Within PET-MAD-S 1.6 (machine-learned potential), PZT 50/50 [P4mm, #99] (uniaxial ε_[110] = -3%, ε⊥ = 0) is found to have a ΔE vs. the undeformed cell of 9.707 meV/atom and an applied uniaxial stress (σ > 0 for tension) of -7.870 GPa.
Cs2V2O3F2 [C2/m, #12] was studied in PBE+U, where its lattice parameter along the a axis equals 12.38 Å, its b equals 8.976 Å, its c lattice constant equals 7.101 Å and its conventional unit cell angle β equals 91.90 deg.
Sn2HfZrO6 [P4mm, #99] was studied in HSE06@PBE, where its calculated direct gap Eg,dir equals 2.973 eV.
Within vdW-DF, WMoSe4 [P-6m2] (+0.8% biaxial strain in the (0001) plane) is found to have a calculated direct gap Eg,dir of 1.263 eV. When unstrained WMoSe4 (alloy, P63/mmc) is measured, the smallest direct gap is 1.56 eV (optical absorption at room temperature).
AgPbF6 [P-1, #2] was studied in PBE+D3(BJ), where its D(E) averaged from about 0.2 eV below to about 0.2 eV above EF equals 0.506 states/eV per atom.
Ni2Al3 [P-3m1] (on the lattice of Pt2Al3) was studied in PBE, where its D(E) averaged from about 0.2 eV below to about 0.2 eV above EF equals 0.302 states/eV per atom.
Hf3TiO8 [I-42m] was studied in vdW-DF-cx, where its calculated direct gap Eg,dir equals 3.512 eV.
wurtzite indium(III) phosphide was studied in r²SCAN, where its lattice parameter along the a axis equals 4.169 Å, its c lattice constant equals 6.845 Å, its ρ_calc equals 4.699 g cm⁻³, its mean nearest-neighbour distance equals 2.556 Å, its shortest In–X distance (X in the first shell) equals 2.556 Å and its maximum distance from In to its first-shell neighbors equals 2.563 Å. As measured, InP (F-43m) has a density of 4.79 g/cm³ (theoretical density). As measured, InP (P63mc) has a = 4.142, c = 6.801 Å (nanostructure, X-ray diffraction).
Within r2SCAN+SOC, a freestanding sheet of iridium dioxide (isotropic in-plane strain of +1%) is found to have a WF of 6.60 eV.
Within PBE, GeNiSi [F-43m, #216] is found to have a ΔHf of -0.22 eV/atom.
ScV2N2Br [P-6m2, #187] ([1-100] axis strained uniaxially by +3%) was studied in PET-OMat-S (machine-learned potential), where its ΔE vs. the undeformed cell equals 8.092 meV/atom and its applied uniaxial stress (σ > 0 for tension) equals 6.199 GPa.
Within r²SCAN, TiWO5 [Pmn21] is found to have a maximum distance from Ti to its first-shell neighbors of 1.704 Å.
cadmium pyrotantalate [Fd-3m, #227] ((110) biaxial strain, ε = +1.5%) was studied in PBEsol, where its effective mass of electrons equals 0.30 m_e.
CaCu5-type SrCu5 [P6/mmm] was studied in r²SCAN (remark: doubtful: it includes the strain energy of another functional's geometry), where its ΔHf equals -0.05 eV/atom.
MgScGaSnN4 [Pm] was studied in PBEsol, where its lattice parameter along the a axis equals 5.360 Å, its b equals 3.369 Å, its c lattice constant equals 5.903 Å, its ρ_calc equals 4.887 g cm⁻³, its mean nearest-neighbour distance equals 2.013 Å and its conventional unit cell angle β equals 90.19 deg.
Within SevenNet-l3i5+D3(BJ) (machine-learned potential), LuGa2AlO6 [Cm, #8] (remark: doubtful: it relaxed to a cell whose proportions differ from the given one's by over 8%; without LO-TO splitting) is found to have a highest Γ-point phonon frequency of 814 cm⁻¹.